Simulation summary

[DFT-HSE06] In4NP2Bi [Pmm2, no. 25]: volume per atom = 25 A^3/atom
[DFT-HSE06] ScZrInGa [P4mm, no. 99] (remark: doubtful): mean Fermi speed = 3.741 10⁵ m/s
[DFT-PBEsol] CmPd2 [Fd-3m] (remark: not the ground state): magnetic moment = 2.3 μB per atom
[DFT-PBEsol] FrCsAt2 [P4/mmm, no. 123]: me* = 0.20 m₀
[WC] L21 Co2MnTi: average DOS within approximately ±0.2 eV of the Fermi level = 0.526 states/eV per atom, mean Fermi speed = 2.964 10⁵ m/s, spin polarization around the Fermi energy = 61.05 %, largest local spin magnetic moment μ_spin = 3.032 μB
[DFT-PBEsol] ScCuOS [P4/nmm, no. 129] (remark: without LO-TO splitting): ω_max(Γ) = 583 1/cm
[DFT-PBEsol] In2Ga2AlSb5 [Imm2, no. 44]: lowest zone-center optical phonon frequency (negative if imaginary) = 37.64 1/cm
[optB86b-vdW] LaMn2Si2 [I4/mmm, no. 139]: average DOS within approximately ±0.2 eV of the Fermi level = 0.626 states/eV per atom, spin polarization around the Fermi energy = -8.30 %, largest local spin magnetic moment μ_spin = 1.808 μB; vs observed: ordered moment 2.74 μB (for Mn, 4.2 K, neutron powder diffraction)
[vdW-DF3-opt1] Fe2SiGe [P4/mmm, no. 123]: compression modulus = 229 GPa
[DFT-PBEsol] Al2Ge2O7 [C2/m, no. 12]: calculated minimum direct band gap = 3.705 eV
[PET-OMat-S (machine-learned potential)] MnCo2Ge [Fm-3m], at 10 GPa: lowest zone-center optical phonon frequency (negative if imaginary) = 234.0 1/cm
[PET-OMAD-S (machine-learned potential)] CsRbTl2Hg2S4 [P2, no. 3] (remark: doubtful: the cell and its end members may not have kept one structure): mixing energy relative to CsTlHgS2 and RbTlHgS2 in the P2/c structure = 1.044 meV per atom
[rVV10] WMo2STe2Se3 [Cm, no. 8]: reciprocal of the direction-averaged inverse hole effective mass = 1.077 m₀, Hill shear modulus = 27.67 GPa, VRH Young's modulus = 69.01 GPa, highest Γ-point phonon frequency of the simulation cell = 360.1 1/cm, mixing energy relative to WMo2SSe5 and WMo2STe5 in the Cm structure = 1.987 meV per atom, Poisson's ratio (Hill) = 0.247
[r²SCAN+rVV10+SOC] Sn2Cd2SeTe3 [R3m], on the lattice of Sn2Ge2SeTe3: calculated E_gap = 0.0 eV
[DFT-HSE06] InFeF6 [P-1, no. 2], -1% strain applied along the [11-20] axis: magnetic moment = 0.0 μB per atom
[BEEF-vdW] Ga4Se3S2 [C2/m, no. 12]: calculated E_gap = 0.0 eV
[r²SCAN+rVV10+SOC] In4AlN5 [R3m, no. 160] (remark: doubtful: the gap is so narrow that the bands may be inverted): reciprocal of the direction-averaged inverse hole effective mass = 0.128 m₀
[DFT-HSE06] LiTlI2 [Cmcm]: volume per atom = 38 A^3/atom
[DFT-r2SCAN] Ac2SeSBr2 [P-4m2, no. 115]: volume per atom = 33 A^3/atom
[DFT-PBEsol] Rb2AsBr5 [I4mm, no. 107]: lowest zone-center optical phonon frequency (negative if imaginary) = 17.90 1/cm, mean high-frequency relative permittivity = 3.603, n∞ (orientational average) = 1.898, refractive index difference ne − no = -0.211
[DFT-PBEsol] Mo4SiC2P [P-6m2, no. 187]: average DOS within approximately ±0.2 eV of the Fermi level = 0.617 states/eV per atom, Hill shear modulus = 95.54 GPa, VRH Young's modulus = 253.3 GPa, elastic stiffness constant C11 = 334.7 GPa, elastic stiffness constant C12 = 143.9 GPa, elastic stiffness constant C13 = 221.4 GPa
[r²SCAN+SOC] BaNi2P2 [I4/mmm, no. 139]: volume per atom = 18 A^3/atom
[MS-B86bl] MoCu2 [P4/mmm, no. 123]: average DOS within approximately ±0.2 eV of the Fermi level = 0.811 states/eV per atom
[r²SCAN-L] YZnCuSi2 [I-4m2, no. 119]: heat of formation = -0.4 eV per atom